DFT results

Hf1 Si1 Ta1 [No. 46]; HSE12; computed band gap 0.00 eV
rutile-type ZrO2 [P42/mnm]; HSE06 hybrid DFT; computed band gap 5.17 eV [measured: ZrO2 (P21/c): band gap 5.5 eV]
F4 Mo1 N2 [No. 2], at p = 4 GPa; N12-SX; computed band gap 1.94 eV
NaLuSe2 [R-3m]; HSE12s; computed band gap 2.82 eV
Bi1 O1 Te1 [No. 139], in the unit cell of BiSeO; BEEF-vdW; computed band gap 0.00 eV
ZrAg5 [Cmmm], on the lattice of ZrPd5; r2SCAN+rVV10; computed band gap 0.00 eV
Hg1 Mg1 O2 [No. 194]; DD-RSH-CAM; computed band gap 4.20 eV
Mg2Cd2ZnSe5 [Imm2], on the lattice of Mg2Cd2ZnS5; HSE06 hybrid DFT; computed band gap 2.85 eV
Cu2 Ir1 Ta1 [No. 139]; HSE06 hybrid DFT; computed band gap 0.00 eV
Ga2 S1 Se3 Zn1 [No. 8]; HISS+SOC; computed band gap 2.62 eV
SnGe3 [P-4m2], +0.5% biaxial strain in the (001) plane; MN15-L (remark: doubtful: so small a gap may close between the k-points); computed band gap 0.02 eV
Ca4 N6 Sb1 Ta1 [No. 5]; GW (G0W0@HSE06); computed band gap 2.85 eV
Al1 In1 P1 Sb1 [No. 160]; r2SCAN0; computed band gap 1.17 eV
Ge2 S6 Si1 [No. 43]; evGW@r2SCAN; computed band gap 4.66 eV
ReNiPdSe6 [P312], on the lattice of MnNiPdSe6; HSE06 hybrid DFT; computed band gap 0.00 eV
Ca1 Pb2 S2 Se1 Sr1 Te1 [No. 6]; GW (G0W0@r2SCAN); computed band gap 2.40 eV